First-principles data

- Fe2NiSi [Fm-3m]: OFR2 largest atomic moment 1.45 μB, magnetisation 0.90 T, size of the spin polarisation at Fermi level 57 %, lead of parallel spins over the best other order 15 meV per magnetic atom; vs experiment: Fe2NiSi (inverse Heusler, Hg2CuTi type, F-43m): saturation moment per atom 1.025 μB (SQUID magnetometry)